First-principles data

- ZrSn3S5Te3 (P3m1): HSE06+D3(BJ) computed E_g 0.00 eV
- ZnMnO2F2 (Cmmm): HSE06 computed E_g 0.00 eV
- RhTeCl (C2/m): HSE06+D3 computed E_g 1.75 eV; vs measured: band gap = 0.7 eV (295 K, transmission EELS excitation onset)
- ZnAl2SnN4 (Pm): HSE06 computed E_g 2.17 eV